First-principles data

Q: What does DFT-PBEsol give for tetragonal SmLaSb₂Te₂ (P4mm) (+1.5% biaxial strain in the (100) plane, other dimensions held)?
A: The mean distance to the nearest neighbour is 3.164 Å, the shortest distance from La to its first shell of neighbours is 3.214 Å and the longest distance from La to its first shell of neighbours is 3.449 Å.

Q: What does DFT-PBE give for Ge3Si3N8 (C2) (+2.4% biaxial strain in the (010) plane, other dimensions held) (remark: doubtful)?
A: The hole mass (harmonic mean over directions) is 1.429 m_e.

Task: estimate the DFT-PBE result for orthorhombic PdAuSn₈ (C222).
Answer: density 8.129 g/cm³, mean distance to the nearest neighbour 2.841 Å, lattice constant a 6.591 Å, lattice constant b 11.72 Å, lattice constant c 6.630 Å and mean distance from the Pd site to its 8 nearest neighbours 2.834 Å

Task: estimate the DFT-PBEsol result for an ultrathin sheet of HfSSe (+0.8% uniaxial strain along a shortest lattice vector).
Answer: mean distance to the nearest neighbour 2.567 Å, height between the outermost atoms 2.999 Å, shortest distance from Hf to its first shell of neighbours 2.522 Å, longest distance from Hf to its first shell of neighbours 2.663 Å and transverse strain in the plane -0.160 %

As measured, GaAs (F-43m) has a band gap of 1.43 eV (sphalerite, at Γ).
Q: What does GW (G0W0 from PBE) give for zinc-blende gallium arsenide (F4̄3m)?
A: The computed band gap is 1.0 eV.

Task: estimate the DFT-PBE result for monoclinic CaHfAu₈Sb₄ (C2/m).
Answer: formation energy -0.2 eV/atom

Task: estimate the rev-vdW-DF2 result for Pb8S3Se5 (Pm) (+0.8% biaxial strain in the (001) plane) (remark: doubtful).
Answer: mean electron effective mass 0.14 m_e

Task: estimate the DFT-r2SCAN result for trigonal ordered InP₀.₂₅As₀.₅Sb₀.₂₅ (P3m1).
Answer: bulk modulus 55 GPa

Task: estimate the LDA+SOC result for trigonal sodium tetrachloroindate (NaInCl₄) (P3m1).
Answer: mean electron effective mass 0.27 m_e

Q: What does HSE06@PBE give for trigonal GeSi₅ (P3m1)?
A: The computed band gap is 1.1 eV.

Q: What does rev-vdW-DF2 give for 1T-hafnium diselenide?
A: The lowest optical phonon at the zone centre (negative if imaginary) is 94.50 cm⁻¹.

Q: What does DFT-PBE give for TaWCO (P3m1)?
A: The volume is 13 Å³/atom.

Q: What does DFT-PBE give for trigonal PbZnTe₂ (P3m1)?
A: The computed band gap is 0.5 eV.

Task: estimate the WC result for SnSi3 (P-4m2).
Answer: bulk modulus 74 GPa

In experiments on unstrained NaVO2 (R-3m), a = 2.996, c = 16.1 Å (powder, 100 K, diffraction).
Task: estimate the DFT-PBEsol result for alpha-NaVO₂ (+3% biaxial strain in the (001) plane) (remark: not the ground state).
Answer: lattice constant a 3.041 Å, lattice constant c 15.85 Å, density 4.149 g/cm³, mean distance to the nearest neighbour 2.128 Å, shortest distance from Na to its first shell of neighbours 2.369 Å and longest distance from Na to its first shell of neighbours 2.372 Å

When unstrained AlN (wurtzite, P63mc) is measured, the static permittivity is 8.5 (approximate).
Q: What does DFT-PBEsol give for wurtzite AlN (P63mc) (+1.5% uniaxial strain along [11-20])?
A: The static dielectric constant is 9.

Task: estimate the PBE+D3(BJ) result for monoclinic ordered AlP₀.₅As₀.₅ (Cm) (on the lattice of Ga2PAs).
Answer: hole mass (harmonic mean over directions) 0.328 m_e

Task: estimate the PBE+D3(BJ) result for Fe4STe3 (P4mm).
Answer: formation energy -0.2 eV/atom

Q: What does DFT-r2SCAN give for orthorhombic TiSi₂O₆ (C222) (-1.5% biaxial strain in the (001) plane)?
A: The volume is 15 Å³/atom.

Task: estimate the DFT-PBE result for trigonal ordered Sb₂Se₀.₇₅Te₀.₂₅ (P3m1).
Answer: volume 30 Å³/atom

Q: What does PET-OMAD-S (machine-learned potential) give for trigonal In₃NPAs (P3m1)?
A: The elastic constant C44 is 23.98 GPa.

Q: What does DFT-PBE give for monoclinic Sc₄GaB₂N₇ (Cm)?
A: The volume is 12 Å³/atom.

Q: What does PBE+D3(BJ) give for WMoSe4 (P-6m2) (+0.8% biaxial strain in the (0001) plane)?
A: The mean electron effective mass is 0.52 m_e.

Experiment gives RbCl (Fm-3m) a highest zone-centre phonon of 118 cm⁻¹ (film, far-infrared transmission).
Task: estimate the DFT-PBEsol result for rock-salt RbCl (Fm-3m) (remark: without LO-TO splitting).
Answer: highest zone-center phonon frequency 114 cm-1